formula  symmetry  system  experimental value  method  remark  result
cesium copper oxide CsCuO₂  Cmcm, orthorhombic  -  -  DFT-HSE06  -  magnetization M 0.00 μB per atom
AsTeS₅  P1, triclinic  -  -  r2SCAN+rVV10  -  volume 29.2 Å³ per atom
corundum-type gallium(III) oxide (0001)  -  -  -  DFT-r2SCAN  -  ionization energy 6.99 eV
Mg8Tl  I4/mmm  (100) surface  -  DFT-r2SCAN  -  surface formation energy 0.71 J/m2
Cd4TeS3  Pmn21  -  -  r2SCAN+rVV10  -  volume 27.2 Å³ per atom
intermetallic NbCoRu  P6₃/mmc, hexagonal  -  -  DFT-r2SCAN  -  formation enthalpy -0.17 eV/atom
ε-cobalt  P4₁32, cubic  -  Co (hcp, P63/mmc): saturation magnetisation = 1.76 T (298 K); Co (phase not stated): ordered moment = 1.71 μB (for Co, net of 3d and 4s parts, neutron diffraction)  DFT-r2SCAN  -  largest local moment 1.97 Bohr magnetons; saturation magnetisation μ_0M_s 1.94 T; spin polarization ratio at the Fermi energy (absolute value) 68 %; energy gain of the FM state over the most stable alternative spin configuration 269 meV per magnetic atom
MgGa2SiN4  I-42m  -  -  r2SCAN+rVV10  -  density 4.72 g/cm³; energy relative to competing phases 28 meV atom⁻¹; cohesion energy 5.01 eV/atom
intermetallic GdMg₂Sn (001)  I4/mmm, tetragonal  slab: large  -  RPBE  -  COOH adsorption energy (RPBE) -1.51 eV; HCOO adsorption energy (RPBE) -3.30 eV; difference in adsorption energies ΔΔE_ads(COOH − HCOO) at the RPBE level 1.786 eV
AgIn₂AsTe₂  I-4m2, tetragonal  -  -  QSGW  -  E_g^dir (QSGW) 0.74 eV
barium antimonide BaSb₂  P2₁/m, monoclinic  -  -  DFT-HSE06  -  calculated electronic band gap 0.00 eV
SrCd2P2  P-3m1  face: (1 0 1), atoms: as cut  -  a search for surface states (r2SCAN+rVV10)  -  calculated electronic gap of the surface 0.88 eV
Ag₂HfTeO₆  R3, rhombohedral  -  -  DFT-r2SCAN  -  calculated electronic band gap 1.18 eV
Ca5TeS4  I4/mmm  -  -  DFT-r2SCAN  -  density 3.02 g/cm³; energy relative to competing phases 66 meV atom⁻¹; cohesion energy 4.74 eV/atom
YAgTeS  P2₁, monoclinic  -  -  DFT-r2SCAN  -  density 5.75 g/cm³; energy relative to competing phases 93 meV atom⁻¹; cohesion energy 4.35 eV/atom
Sc7NbMo12O48  P1  -  -  DFT-HSE06  -  calculated E_g^dir 0.67 eV
CsNdCdTe3  Cmcm  -  volume = 38.20 Å³/atom (293 K, diffraction)  r2SCAN+rVV10  -  volume 38.5 Å³ per atom
lanthanum palladium germanide La₂PdGe  P2₁/m, monoclinic  -  -  DFT-r2SCAN  -  formation enthalpy -0.89 eV/atom
scandium indium selenide Sc₂InSe  P6₃/mmc, hexagonal  -  -  r2SCAN+rVV10  -  volume 22.2 Å³ per atom
strontium bismuth oxide SrBi₂O₆  P-31m, trigonal  -  -  DFT-r2SCAN  -  density 6.91 g/cm³; energy relative to competing phases 22 meV atom⁻¹; cohesion energy 4.06 eV/atom
GaAlBi2  I-42d  face: (1 1 6)  -  r2SCAN+rVV10  69% if the elements aren't told apart  proportion of the equilibrium particle surface occupied by the dominant facet type 54 %
In₄GeSb₂Te  I-42m, tetragonal  -  -  DFT-r2SCAN  -  elongation of the Wulff polyhedron 1.05; equilibrium morphology flatness 1; proportion of the equilibrium particle surface occupied by the dominant facet type 56 %; average surface energy γ_avg of the Wulff particle 0.47 J/m2; energy of formation for a particle 5 nanometres in size -0.117 eV/atom; equilibrium morphology sphericity 0.93
Nb6RhAu  Pm-3  (111) surface  -  DFT-PBEsol  -  surface formation energy 2.65 J/m2
intermetallic Mg₂Ga  P-62c, hexagonal  -  formation enthalpy = -27.2 kJ/mol (derived from measured fusion and liquid mixing enthalpies, fusion and mixing calorimetry)  DFT-r2SCAN  -  formation enthalpy -0.15 eV/atom
Mg2HgCdSe4  I-4  -  -  r2SCAN+rVV10  -  modulus of elasticity in shear 15 GPa; E 42 GPa
titanium sulfide TiS₅  Cmcm, orthorhombic  -  -  r2SCAN+D4  -  formation enthalpy -0.67 eV/atom
cadmium zinc sulfide Cd₄ZnS₅  R3m, rhombohedral  neutral Zn-site vacancy (V_{Zn})  -  DFT-r2SCAN  -  vacancy-induced change in total magnetic moment 0.00 Bohr magnetons
thulium cobalt germanide TmCoGe  Pnma, orthorhombic  -  -  DFT-PBEsol  -  modulus of elasticity in shear 66 GPa; E 168 GPa
bismuth gallium oxide BiGaO₃  Pcca, orthorhombic  (012) surface plane  -  DFT-r2SCAN  -  adsorption energy of intact H₂ (r²SCAN) -0.06 eV
ilmenite-type TiSnO3  R-3  -  band gap = 1.82 eV (powder, diffuse reflectance)  DFT-HSE06  -  calculated electronic band gap 1.93 eV
clinopyroxene zinc metasilicate  C2/c, monoclinic  -  volume = 11.05 Å³/atom (diffraction)  DFT-r2SCAN  -  volume 11.1 Å³ per atom
L12 VPd₃  -  -  -  DFT-r2SCAN  -  formation enthalpy -0.27 eV/atom